First-principles data

- ferrous oxide (FeO) (space group R-3m): r2SCANh volume per atom 10 Å³ per atom; vs experimental value: volume = 10.04 Å³/atom (12 K, diffraction)
- YRh3 (space group Pm-3m): DFT-PBE volume per atom 17 Å³ per atom
- NpPd2Ge2 (space group P4/nmm): DFT-r2SCAN volume per atom 19 Å³ per atom
- GaSiSe (space group R-3m): r2SCAN+rVV10 volume per atom 23 Å³ per atom
- PdMnBaAs2 (space group P4/mmm): DFT-r2SCAN volume per atom 23 Å³ per atom
- NiFeO5As (space group C2/c): DFT-HSE06 volume per atom 12 Å³ per atom
- Sn2ZnGd (space group P4/nmm): DFT-r2SCAN volume per atom 24 Å³ per atom
- NbMg2N3 (space group Cmc2_1): DFT-HSE06 volume per atom 13 Å³ per atom
- AlSiCN (space group P3m1): DFT-HSE06 volume per atom 10 Å³ per atom
- CsLiIr2Se4 (space group P63/mmc): DFT-PBE volume per atom 23 Å³ per atom
- BeCu4Ti (space group P6_3mc): DFT-r2SCAN volume per atom 12 Å³ per atom
- BeCo2Fe (space group P4/mmm): DFT-r2SCAN volume per atom 10 Å³ per atom
- LaBiCu2S4 (space group P21): DFT-r2SCAN volume per atom 21 Å³ per atom
- AgZrF6 (space group P-1): DFT-r2SCAN volume per atom 15 Å³ per atom
- TaAlN2 (space group P6_3/mmc): DFT-r2SCAN volume per atom 9 Å³ per atom
- RhThGe (space group Cmcm): DFT-r2SCAN volume per atom 21 Å³ per atom
- CrMgRb2F6 (space group P4/mmm): DFT-HSE06 volume per atom 15 Å³ per atom
- Sn2Bi2Se2S3 (space group P-3m1): r2SCAN+rVV10 volume per atom 26 Å³ per atom
- LiNbB4 (space group C2/m): DFT-r2SCAN volume per atom 9 Å³ per atom
- Al2Co4TaTi (space group P4/mmm): DFT-r2SCAN volume per atom 13 Å³ per atom
- YCo2Ga (space group Pmma): DFT-r2SCAN volume per atom 16 Å³ per atom
- LaNaCs2F6 (space group Fm-3m): DFT-PBE volume per atom 21 Å³ per atom
- otavite (cadmium carbonate): DFT-PBE volume per atom 12 Å³ per atom; vs experimental value: volume = 11.39 Å³/atom (diffraction)
- LiSb (space group P2_1/c): DFT-PBE volume per atom 24 Å³ per atom
- Ir3Ru5Y4B8 (space group C2): DFT-PBE volume per atom 15 Å³ per atom
- Pt5CaSb (space group R-3m): DFT-r2SCAN volume per atom 18 Å³ per atom
- Mg2Ga (space group P-62m): DFT-PBE volume per atom 20 Å³ per atom; vs experimental value: Mg2Ga (P-62c): volume = 20.15 Å³/atom (diffraction)
- PtScLiSi (space group F-43m): DFT-r2SCAN volume per atom 15 Å³ per atom
- FeMn3 (space group P-3m1): DFT-PBE volume per atom 11 Å³ per atom
- HfTaFe2Sb2 (space group I-42d): DFT-PBE volume per atom 18 Å³ per atom
- GaOsRuFe (space group F-43m): DFT-r2SCAN volume per atom 13 Å³ per atom
- CrSbTe (space group P2_1/c): r2SCAN+rVV10 volume per atom 24 Å³ per atom